[PBE+D3(BJ)] wurtzite GaP [P63mc], (10-10) surface, 6.6 Å film (remark: doubtful: it includes the strain energy of another functional's geometry): surface formation energy = 0.92 J m-2; vs experimental value: GaP (F-43m): surface energy = 2.6 J/m² (single crystal, (100) face, indentation bend fracture)
[PW91] trigonal HgCd2S2Te [P3m1], (11-20) slab, film 8.6 angstroms in thickness (remark: doubtful: it includes the strain energy of another functional's geometry): surface formation energy = 0.17 J m-2
[PBE] hexagonal VNb3C2N2 [P-6m2], (11-20) slab, film 3.6 angstroms in thickness: average nearest-neighbor distance ⟨dNN⟩ = 1.997 angstrom, separation of the film's two opposite outermost atomic planes = 2.527 angstrom, closest atom–atom distance = 1.940 angstrom
[r2SCAN] SnPb2SiGe4 [I-4]: ΔHf = 0.15 eV atom⁻¹
[RPBE] orthorhombic IrRhO4 (iridium rhodium oxide) [Cmmm]: DOS within ~0.4 eV of EF = 0.523 states/eV per atom
[WC] rhombohedral Li-Tl-In compound Li5TlIn [R3m], (11-20) slab, film 9.1 angstroms in thickness: vacuum work function = 3.42 eV
[RPBE] fcc Co: DOS within ~0.4 eV of EF = 1.123 states/eV per atom, spin polarization near the Fermi level = -73.63 %, max. atomic spin moment ms = 1.759 μB; vs experimental value: Co (cubic close-packed (fcc), nanocrystalline, Fm-3m): ordered moment = 1.8 μB (film, 21.6 nm, for Co, 300 K, SQUID magnetometry)
[PBEsol] tetragonal SnHfCaSrO6 [I-4]: ΔE_mix vs. I4/m Sr2HfSnO6 and I4/m Ca2HfSnO6 = 0.873 meV/atom
[PW91] Sb2Se2Te, Si substitutional on Sb (Si_Sb) (next to 6 Se) in a sheet, -1.6% in-plane biaxial strain, 12.5% Si doping (remark: doubtful): vacuum work function = 4.79 eV
[PBEsol] TiNbGe2Si2 [C2], (100) surface, 8.6 Å film: DOS within ~0.2 eV of EF = 0.583 states/eV per atom
[PBEsol] orthorhombic NbKO3, W substitutional on Nb (W_Nb), 16.7% W-doped, under -1% (100) epitaxial strain: unit cell dimension a = 3.973 angstrom, b = 5.625 angstrom, c = 5.641 angstrom, mean dopant–neighbour distance over the 6 closest atoms = 1.944 angstrom, ΔV/V (per-atom volumes) = -0.221 %
[PBEsol] cubic V-Fe-Ni compound V6FeNi [Pm-3]: unit cell dimension a = 4.597 angstrom, crystal density = 7.184 g/cc, average nearest-neighbor distance ⟨dNN⟩ = 2.350 angstrom, average distance d_avg from Fe to the 12 nearest atoms = 2.565 angstrom
[PET-OMAD-S (machine-learned potential)] cubic Rh [Fm-3m], (111) slab, film 4.4 angstroms in thickness: surface formation energy = 2.11 J m-2
[PBEsol] delta-ZnCl2, (100) slab, film 6.4 angstroms in thickness: EA = 3.04 eV
[PBE] orthorhombic In3PAsSb [Imm2]: ΔHf = -0.16 eV atom⁻¹
[PBE] orthorhombic MgCaAsBr [Pmm2], P substitutional on As (P_As), 1/8 substitution: energy of substitution = -0.06 eV
[PBEsol] Al3GaTe4 [I-42m]: average volume per atom = 26.0 Å^3/atom
[PBE+D3(BJ)] Sb4SSe2Te3, neutral Te-on-Se antisite (Te_Se) (6-fold site) in a sheet, 20-atom supercell, referenced to the pure elements (remark: doubtful: it includes the strain energy of another functional's geometry): formation energy E_f = 0.39 eV
[PBE] MnSb [P63/mmc], (11-20) surface, 4.0 Å film: DOS within ~0.2 eV of EF = 0.614 states/eV per atom, spin polarization near the Fermi level = -6.48 %, max. atomic spin moment ms = 3.161 μB
[HSE06@PBE] Mg3Zn5O8 [Pm], neutral Mg-on-Zn antisite (site 2 of 5), 32-atom cell: theoretical largest gap near EF = 3.433 eV, theoretical E_gap (HOMO-LUMO) = 3.433 eV
[PBE] WMoS4, V substituting for W in a sheet, 1 in 6 (remark: doubtful): net magnetic moment of the simulation cell (spin only) = 0.355 μB, max. atomic spin moment ms = 0.061 μB
[PET-OMAD-S (machine-learned potential)] monoclinic Ga6P3Sb2As [C2]: ΔHf = -0.25 eV atom⁻¹
[PBEsol] rhombohedral Ta-W-Mo compound Ta3WMo3 [R3m], Ti substitutional on Ta (Ti_Ta) (site 3 of 3), -2.25% biaxial strain in the (0001) plane, 1/12 doping: energy of substitution = -0.04 eV
[PBE] hexagonal GeSb2Te4 [R-3m]: average volume per atom = 30.3 Å^3/atom
[PBEsol] calcite-type ZnCO3, neutral native C interstitial (C_i), 40-atom host supercell: maximum change in position of a host atom = 0.730 angstrom
[revPBE] CuInO2 [P3m1], (11-20) surface, 6.9 Å film: vacuum work function = 4.50 eV
[PBE] face-centered cubic Ni, substitutional Cd dopant (Cd_Ni), 1/27 substitution: DOS within ~0.4 eV of EF = 1.473 states/eV per atom, spin polarization near the Fermi level = -65.84 %, net magnetic moment of the simulation cell (spin only) = 15.6 μB, max. atomic spin moment ms = 0.658 μB
[r2SCAN] TaNbMo2Se8 (tantalum niobium molybdenum selenide), two-dimensional crystal: vacuum work function = 5.63 eV
[HSE06] trigonal Te [P3_221]: theoretical band gap Eg = 0.61 eV; vs experimental value: band gap = 0.33 eV
[PBE+D3(BJ)] In2Ga4SeS5 [Cm], sheet, 2 layers: cleavage energy Ecl = 0.31 J m-2
[revTPSS] 2H graphite (C), two-dimensional crystal, layer count 3 (remark: doubtful): vacuum work function = 4.19 eV; vs experimental value: C (graphene, P63/mmc): work function = 4.6 eV (monolayer)
[PBE+D3(BJ)] FeCoO4 [P2/m], sheet, 2 layers: DOS within ~0.2 eV of EF = 0.586 states/eV per atom, spin polarization near the Fermi level = -91.63 %, max. atomic spin moment ms = 2.046 μB